Simulation summary

| Formula | Symmetry | Case | Method | Volume [A^3/atom] | expt. |
|---|---|---|---|---|---|
| Al3CoGa2Nb3 | #189 | - | DFT-r2SCAN | 15 | - |
| Nb2Ni4Al3Ge3 | I4/mmm | at 10 GPa | DFT-r2SCAN | 13 | - |
| hexagonal close-packed Rh | - | pressurized to 4 GPa | DFT-PBEsol | 13 | Rh (Fm-3m) at ambient pressure: volume 13.75 Å³/atom (diffraction) |
| CaLaO6TaZn | #8 | - | SevenNet-0+D3(BJ) (machine-learned potential) | 13 | - |
| TaVMoCu | F-43m | - | SCAN | 15 | - |
| CdCu2GeTeSe3 | Cm | - | DFT-r2SCAN | 24 | - |
| In6Ir | #123 | - | r2SCAN+D3(BJ) | 24 | - |
| MgP3SbSn2Zn | #1 | - | DFT-r2SCAN | 26 | - |
| InMgNiRh | #47 | - | DFT-HSE06 | 15 | - |
| CaCd2Te4Zn | #160 | - | DFT (LDA) | 34 | - |
| PbTiO3 | R3m | - | PET-OMat-S (machine-learned potential) | 13 | PbTiO3 (P4mm): volume 12.62 Å³/atom (298 K, diffraction) |
| paramontroseite O2V | - | - | optPBE-vdW | 11 | volume 11.21 Å³/atom (diffraction) |
| Al5IrNi2Ru2 | #99 | under uniaxial strain of +3% in the [100] direction | DFT-r2SCAN | 13 | - |
| F2H3 | #1 | pressurized to 6 GPa | DFT (LDA) | 7 | - |
| F8MgY2 | #12 | - | B3LYP | 13 | - |
| MgHg5Se4Te2 | P3m1 | -1% biaxial strain in the (0001) plane | DFT (LDA) | 29 | - |
| Sr4MgAg | P4/mmm | - | AM05 | 39 | - |
| KNaRbSb | #216 | - | DFT-HSE06 | 35 | - |
| HgMgTe2 | #115 | - | DFT-PBEsol | 34 | - |
| B2NiPt | #119 | pressurized to 4.5 GPa | r2SCAN-L | 12 | - |
| Ti3Pd5 | P4/mmm | +1.6% biaxial strain in the (110) plane | DFT-HSE06 | 16 | - |
| TaNbAu3 | Cmcm | - | DFT-PBEsol | 17 | - |
| cubic Laves phase NaPt2 | - | - | MS-PBEl | 17 | volume 17.45 Å³/atom (diffraction) |
| InMgRh2 | #225 | - | TM | 15 | - |
| CdS2Zn | #160 | - | MACE-MPA-0 (machine-learned potential) | 23 | - |
| NbO | #221 | pressurized to 2.5 GPa | r2SCAN+D3(BJ) | 12 | NbO (Pm-3m) at ambient pressure: volume 12.44 Å³/atom (diffraction) |
| AsSb3Sc4 | #65 | - | MACE-MPA-0 (machine-learned potential) | 24 | - |
| CdSnAsSb | R3m | +4.5% uniaxial strain along [0001] | DFT-PBEsol | 32 | - |
| MoN6W2 | #21 | - | optB88-vdW | 21 | - |
| GePdS4 | #2 | - | SCAN+rVV10 | 19 | - |
| Ta2HfSi3C6 | P3m1 | - | MACE-MPA-0 (machine-learned potential) | 13 | - |
| InSbS3 | Cmc21 | +2.4% uniaxial strain along [010] | HSE06+D3(BJ) | 23 | - |